DFT results

Q: What does PBEsol give for CuCoS2 (space group P63/mmc)?
A: The atomic volume is 15.5 A^3/atom.

Task: estimate the SG4 result for AuVO2 (space group R-3m) (at 15 GPa).
Answer: atomic volume 10.6 A^3/atom

Task: estimate the PET-OMat-S (machine-learned potential) result for Fe2Ni7 (space group P-62m) (+1.2% biaxial strain in the (10-10) plane).
Answer: atomic volume 11.2 A^3/atom

Task: estimate the PBEsol result for Mg3As2 (space group C2/m).
Answer: atomic volume 21.6 A^3/atom
When Mg3As2 (Pn-3m) is measured, the volume is 22.70 Å³/atom (diffraction).

Task: estimate the Hartree-Fock result for CdAlSbSe (space group R3m).
Answer: atomic volume 30.4 A^3/atom

Task: estimate the r2SCAN+D3(BJ) result for In3GaSe4 (space group R3m) (-1% biaxial strain in the (0001) plane).
Answer: atomic volume 27.9 A^3/atom

Task: estimate the PET-OMat-S (machine-learned potential) result for Pt4Ce3Ge2Si2 (space group Immm) (at 4.5 GPa).
Answer: atomic volume 19.1 A^3/atom

Task: estimate the HSE06+D3(BJ) result for C18H8N4O2 (space group P2_1/c) (at 1 GPa).
Answer: atomic volume 9.3 A^3/atom
When C18H8N4O2 (P21/c) at ambient pressure is measured, the volume is 10.16 Å³/atom (296 K, diffraction).